DFT results

crystal & space group & system & theory & remark & result & expt. \\
\hline
In3AlO6 & Cm & - & r2SCAN & - & calculated minimum direct band gap 1.528 eV & - \\
MoTiLi2O6 & R3 & - & AM05 & - & E_form -2.42 eV per atom & - \\
Sn3SiC2 & P3m1 & under 3 GPa pressure & PET-MAD-S 1.6 (machine-learned potential) & - & volume 18.2 Å³ per atom & - \\
MoCo2Al & P4/mmm & - & LDA & - & density of states N(E) averaged over approximately EF ± 0.2 eV 0.529 states/eV per atom; average vF 3.659 10⁵ m/s & - \\
SnPtS2Se2 & P2/m & - & PBE+D3(BJ) & without LO-TO splitting & ω_max(Γ) 301 cm-1 & - \\
ZrSiO4 & Ima2 & at 3 GPa & r2SCAN & - & volume 18.7 Å³ per atom & ZrSiO4 (I41/amd) at ambient pressure: volume 10.90 Å³/atom (diffraction) \\
Al5PtW2 & P4/mmm & - & PBEsol & - & density of states N(E) averaged over approximately EF ± 0.2 eV 0.531 states/eV per atom & - \\
AlGaP2 & P3m1 & - & LDA & doubtful: it includes the strain energy of another functional's geometry & E_form -0.50 eV per atom & - \\
WZrN2 & P-3m1 & - & MACE-MPA-0 (machine-learned potential) & - & E_form -0.69 eV per atom & - \\
TaSbO5 & Pmc2_1 & - & PBEsol & doubtful: the gap is so narrow that the bands may be inverted & hole effective mass (harmonic mean over directions) 2.167 m_0 & - \\
TiHfN & Pmn2_1 & (010) in-plane biaxial strain of +2.4% & PBEsol & - & volume 13.8 Å³ per atom & - \\
GeSi2O6 & C222 & - & PBEsol & - & calculated bandgap energy 4.58 eV & - \\